Computed values

Crystal	Space group	Case	Theory	Remark	Result	measured
LiHg2GaTe4	I-42m	-	PET-OMat-S (machine-learned potential)	-	K0 29 GPa	-
CuNi3Ru4	P2/m, #10	-	HSE06	-	volume 12 Å3/atom	-
Co3Ru2Si10	R-3m, #166	pressure: 2.5 GPa	vdW-DF-C09	-	calculated band gap 0.0 eV	-
Co2NiTa	I-4m2, #119	+4.5% shear, axes [100] and [001]	HISS	-	magnetic moment per atom 0.7 μB per atom	-
C2SeSnZr4	P-6m2, #187	-	LDA	-	DOS within ~0.2 eV of EF 0.365 states/eV per atom	-
CoMoTiZr	P4mm, #99	-	PET-OMat-S (machine-learned potential)	-	c44 30.90 GPa; νH 0.374; longitudinal acoustic velocity (polycrystalline average) 5.245 km s⁻¹; shear sound speed (polycrystalline) 2.354 km s⁻¹; Debye temperature ΘD from the average sound velocity 314.0 K	-
Br6HfV	P-31m, #162	spin-parallel state	evGW0@r2SCAN	-	calculated band gap 2.3 eV	-
VTe3	Cmcm	at 0.5 GPa	LDA	-	calculated band gap 0.0 eV	-
Co10FeNi	Pmm2, #25	pressure: 10 GPa	HSEsol	-	calculated band gap 0.0 eV	-
Hg2Zn3Se3Te2	Cm	-	HSE06	-	volume 28 Å3/atom	-
C3Si4Sn3	R3m, #160	-	r2SCAN	-	length of lattice vector a 3.661 angstrom; unit cell dimension c 46.38 angstrom; D_calc 4.669 g cm⁻³; avg. NN distance rNN 2.061 angstrom	-
MgSc2ZrO	P4/mmm	-	vdW-DF-C09	-	DOS within ~0.2 eV of EF 0.618 states/eV per atom	-
Nb	-	-	HSE06	-	volume 18 Å3/atom	volume = 18.07 Å³/atom (diffraction)
Co2PdNi9	P4/mmm	-	SCAN+rVV10	doubtful: it includes the strain energy of another functional's geometry	formation energy from the elements 0.0 eV/atom	-
Cl2Hg7O3	Pbcm, #57	under biaxial strain of -1% in the (001) plane	HSE06	-	length of lattice vector a 6.493 angstrom; cell length b 11.66 angstrom; unit cell dimension c 14.97 angstrom; D_calc 8.921 g cm⁻³; avg. NN distance rNN 2.226 angstrom; minimum distance from O to its nearest neighbors 2.023 angstrom	Cl2Hg7O3 (Pbcm): a = 6.46, b = 11.777, c = 13.891 Å (diffraction, on the paper's own axes)
Ag9Cu	P4/m, #83	-	PBEsol	-	minimum optical phonon frequency ω_min at the Γ point (imaginary modes negative) 80.49 1/cm	-
V3Se2Te4	P-6m2	-	r2SCAN+rVV10	-	D_calc 6.100 g cm⁻³; avg. NN distance rNN 2.640 angstrom; length of lattice vector a 3.522 angstrom; unit cell dimension c 20.81 angstrom; average nearest-neighbor distance at the 6-coordinate V site 2.640 angstrom	-
F8TlV	Amm2, #38	-	HSE06	-	length of lattice vector a 7.024 angstrom; cell length b 6.257 angstrom; unit cell dimension c 6.214 angstrom; D_calc 4.954 g cm⁻³; avg. NN distance rNN 1.900 angstrom; minimum distance from V to its nearest neighbors 1.703 angstrom	-
LaO4Y2	Cmcm, #63	under biaxial strain of +0.75% in the (001) plane	MACE-MPA-0 (machine-learned potential)	-	elastic strain energy 1.121 meV atom⁻¹; ⟨σ∥⟩ (tension positive) 1.583 GPa	-
HgSe2TeZn2	Cm, #8	-	optB88-vdW	-	electron effective mass 0.04 m₀	-
NbSi4Ti	C2/m, #12	under biaxial strain of -1.5% in the (001) plane	PBEsol	-	volume 14 Å3/atom	-
Ba2NbO6Tl	R-3, #148	-	MACE-MPA-0 (machine-learned potential)	-	formation energy from the elements -2.5 eV/atom	-
monoclinic MgO4W	-	uniaxially strained by -1.5% along [010], zero transverse strain	TM	-	electron effective mass 2.14 m₀	-
Al5Cu2	I4/mmm, #139	under biaxial strain of -1.5% in the (100) plane	PBEsol	-	DOS within ~0.2 eV of EF 0.365 states/eV per atom; elastic strain energy 3.056 meV atom⁻¹; ⟨σ∥⟩ (tension positive) -1.431 GPa	-
CNTiZr	P4mm, #99	-	PET-OMat-S (machine-learned potential)	-	isotropic shear modulus μ (Hill approximation) 159.9 GPa; modulus of elasticity (Hill average) 390.4 GPa; c11 447.7 GPa; c12 144.6 GPa; c13 113.3 GPa; c33 458.0 GPa	CNTiZr (alloy, Fm-3m): Young's modulus = 430 GPa (sound velocity)
Li2TlGaSe4	Ama2	-	HSE06	doubtful: it includes the strain energy of another functional's geometry	total energy with respect to the I-4-ordered phase 37.98 meV atom⁻¹	-
Y2Ag5Si2	P4/mmm	-	HSE06	-	calculated band gap 0.0 eV	-
Ni7Pb	P-6m2, #187	-	r2SCAN	-	magnetic moment per atom 0.5 μB per atom	-
Hg2S4SeZn3	I-4m2, #119	-	v2-sregTM	-	calculated Eg^dir 0.582 eV	-
CoNi9Pt2	P4/mmm, #123	-	r2SCAN	doubtful: it includes the strain energy of another functional's geometry	formation energy from the elements -0.1 eV/atom	-
AlNi2V	P4/mmm, #123	under biaxial strain of -2% in the (001) plane	MS-PBEl	-	volume 12 Å3/atom	-
cubic CsPbBr3	Pm-3m	+1% uniaxial strain along [110], other dimensions held	PET-MAD-S 1.6 (machine-learned potential)	-	elastic strain energy 0.389 meV atom⁻¹; σ (uniaxial, tension positive) 0.303 GPa	-